First-principles data

With HSE06, we obtain for the (110) surface of Mg5HfAg4 (space group P4/mmm) (8.9 Å film) a computed band gap of 0.00 eV.

With LDA, we obtain for the (100) surface of HgSe (space group Pmmn) (4.3 Å film) a computed band gap of 1.33 eV. Experimentally, bulk HgSe (F-43m) has a band gap of 0.0 eV (zero-gap material).

With r2SCAN, we obtain for the (100) surface of Sc2Se (space group Pnma) (10.8 Å film) a computed band gap of 0.00 eV.

Calculations on GeSi2Ti3Zr3 (space group P-62m) with HSE06 yield a computed band gap of 0.00 eV.

With HISS, we obtain for the (10-10) surface of CrMo2N4Ru (space group P-3m1) (9.7 Å thick) a computed band gap of 0.00 eV.

With LDA, we obtain for the (10-10) surface of Co3SiU2 (space group P63/mmc) (8.7 Å thick) a computed band gap of 0.00 eV.

With HSE06, we obtain for the (100) surface of Nb2In5 (space group P4/mbm) (5.0 Å film) a computed band gap of 0.00 eV.

With r2SCAN, we obtain for the (101) surface of Ir4Ti4Zr5 (space group I4/m) (4.0 Å thick) a computed band gap of 0.00 eV.

Calculations on a two-dimensional structure of BrF2GeTl (space group P21/m) (1-layer slab) with rVV10 (remark: doubtful: the cell may not be fully relaxed) yield a computed band gap of 2.83 eV.

Calculations on La3O6ScY2 (space group C2/m) with revTPSS yield a computed band gap of 0.00 eV.

Calculations on the (001) surface of AgSr8 (space group I4/mmm) (4.4 Å thick) with r2SCAN yield a computed band gap of 0.00 eV.

Calculations on the (11-20) surface of Cr4V3 (space group R3m) (4.0 Å thick) with HSE06 yield a computed band gap of 0.00 eV.

Calculations on the (100) surface of AgHfZr (space group I4mm) (6.4 Å thick) with r2SCAN yield a computed band gap of 0.00 eV.

With HISS, we obtain for the (110) surface of GaLiO2 (space group I-42d) (7.9 Å thick) a computed band gap of 5.27 eV. As measured, bulk GaLiO2 (orthorhombic, Pna21) has a band gap of 5.6 eV.

Calculations on Pt2Ta (space group Pnma) with HSE06 yield a computed band gap of 0.00 eV.

Calculations on the (110) surface of GaMn2V (space group Fm-3m) (8.1 Å thick) with LDA (remark: doubtful) yield a computed band gap of 0.00 eV.

With HSE12, we obtain for a (001) film of TaNb2 (about 10 Å thick, with Hf for the outermost Nb) a computed band gap of 0.00 eV.

Calculations on Cd2MgO3 (space group Cc) with HISS yield a computed band gap of 2.81 eV.

With HSE06, we obtain for Cu2GeSe4Zn (space group Fmm2) a computed band gap of 0.86 eV. Measurements on Cu2GeSe4Zn (I-4) find a band gap of 1.38 eV (powder, diffuse reflectance).

Calculations on Ba2S3SeTi (space group Immm) with HSE06 yield a computed band gap of 0.37 eV.

With HISS, we obtain for the (110) surface of Au4Sc5Zr (space group P4/mmm) (9.4 Å thick) a computed band gap of 0.00 eV.

Calculations on a (11-20) surface slab of AlBaCu2 (around 13 Å in thickness, indices relative to the ordered structure's axes, outermost Ba exchanged for La) with HSE06 yield a computed band gap of 0.00 eV.

Calculations on a (101) surface slab of BiLu2O2 (around 7 Å in thickness, indices relative to the ordered structure's axes, outermost Lu exchanged for Y) with HSE06 yield a computed band gap of 0.00 eV.

With r2SCAN, we obtain for the (0001) surface of NiRh4Si2 (space group R-3m) (13.1 Å thick) a computed band gap of 0.00 eV.

With HSE06, we obtain for AgAuCuIn (space group P3m1) a computed band gap of 0.00 eV.

Calculations on AgAlCdS4Zn (space group I-4) with LDA yield a computed band gap of 1.48 eV.

Calculations on the (001) surface of AgPbAsS3 (space group P21/c) (10.8 Å film) with HSE12 yield a computed band gap of 2.70 eV.

With r2SCAN, we obtain for the (010) surface of AlO4W (space group P21/c) (4.5 Å thick) a computed band gap of 0.00 eV.

With HSE12, we obtain for AuLaPdSn2 (space group P4/nmm) a computed band gap of 0.00 eV.

Calculations on the (100) surface of PSU (space group P4/nmm) (5.6 Å thick) with r2SCAN yield a computed band gap of 0.00 eV. When bulk PSU (P4/nmm) is measured, the band gap is 0 eV (a metal, no gap).

With r2SCAN, we obtain for Ba2Au5Sb3 (space group P-4m2) a computed band gap of 0.00 eV.

With HSE06, we obtain for the (010) surface of CN (space group Pnnm) (15.8 Å thick) a computed band gap of 0.00 eV.